Simulation summary

CoCr4Te8 [P-3m1] | r2SCAN | distance between the nearest cobalt and tellurium atoms: 2.64 Å | distance between the nearest chromium and tellurium atoms: 2.72 Å
tetragonal P4N4Cl8 [P42/n, No. 86] | r2SCAN+rVV10 | atomic volume: 21 Å³/atom [measured: P4N4Cl8 (Pnma): volume = 23.65 Å³/atom (diffraction)]
orthorhombic Nd2ThS5 [Pnma, No. 62] | r2SCAN | average Bader charge of Nd: 1.98 e | average Bader charge of Th: 2.37 e | average Bader charge of S: -1.27 e
tetragonal Ag2Zn [I4/mmm, No. 139] | r2SCAN | reflectivity for light of wavelength 450 nm: 59 % | reflectivity for light of wavelength 550 nm: 89 % | reflectivity for light of wavelength 633 nm: 94 % | reflectivity for light of wavelength 650 nm: 95 %
ScCo2Zn4 [I4/mmm] | r2SCAN | formation energy: -0.2 eV per atom
tetragonal Ag2ZnP2O7 [P42/mnm, No. 136] | HSE06 | computed lowest direct bandgap: 4.04 eV | computed band-gap energy (incl. SOC): 3.94 eV
C10H7F3N2O2S [P-1] | r2SCAN+rVV10 | conduction-band effective mass: 17.00 mₑ
rhombohedral Pb4LuSb3O13 [R3m, No. 160] | r2SCAN | absolute value of the nuclear quadrupole coupling constant of antimony: 174 MHz | highest zero-field quadrupole resonance frequency of the Sb nuclei: 52.2 MHz
monoclinic Hf4Ni2S [C2/m, No. 12] | r2SCAN | DOS at the Fermi level (SOC included): 0.56 per eV per atom | E_coh (SOC): 5.89 eV per atom
cubic Rb2PbNiF6 [Fm-3m, No. 225] | r2SCAN+U | average Bader charge of Rb: 0.91 e | average Bader charge of Pb: 1.58 e | average Bader charge of Ni: 1.49 e | average Bader charge of F: -0.81 e
Sb2Te2Se [Pnma] | r2SCAN+rVV10 | average Bader charge of Sb: 0.70 e | average Bader charge of Te: -0.38 e | average Bader charge of Se: -0.64 e
Tl2AgNbS4 [Fddd] | r2SCAN+rVV10 shifted to the HSE06 gap | refractive index along the a axis at 589 nm: 2.86 | refractive index n_b at 589 nm: 2.83 | RI at 589 nm (along c): 2.90
L21 ScAg2In | r2SCAN | DOS at E_F: 0.38 per eV per atom
tetragonal SrPd2ZnAl [I-4m2, No. 119] | r2SCAN | atomic volume: 20 Å³/atom
FeRhPtCu [F-43m] | r2SCAN | reflectivity for light of wavelength 450 nm: 63 % | reflectivity for light of wavelength 550 nm: 67 % | reflectivity for light of wavelength 633 nm: 64 % | reflectivity for light of wavelength 650 nm: 65 %
monoclinic PtCr2O8 [C2/m, No. 12] | r2SCAN+rVV10 | electron effective mass along [010]: 0.82 mₑ | electron effective mass at 2° from the normal to the bc plane: 1.0 mₑ | electron m* at 2° relative to the c axis: 4.3 mₑ